Calculated properties

Compound	Space group	Case	Theory	Result	lab value
MgCd2Hg2Te5	C2/m	at 8 GPa	r2SCAN	volume 25.0 Å³ per atom	-
CdSnCl6	P312	-	WC	theoretical band gap 1.45 eV	-
Al6N3P2As	Pmm2	at 4 GPa	HSE06	theoretical band gap 0.00 eV	-
Ag3AsO4	R3c	-0.5% uniaxial strain along [11-20]	r2SCAN	volume 14.5 Å³ per atom	unstrained Ag3AsO4 (P-43n): volume = 14.31 Å³/atom (diffraction)
Ba2CaMgCd2P2As2	Cm	-	PBEsol	hole mass (harmonic mean over directions) 0.256 m_e	-
ZrTaV4	I2_12_12_1	-	r2SCAN	density of states within about 0.4 eV of the Fermi level 1.505 states/eV per atom; energy relative to the Pmma order -0.188 meV/atom	-
Hf2Co6C	Fm-3m	spins ferromagnetic	PBEsol	volume 11.2 Å³ per atom	-
La5As4Bi	R-3m	-	PBEsol	energy of formation -1.44 eV per atom	-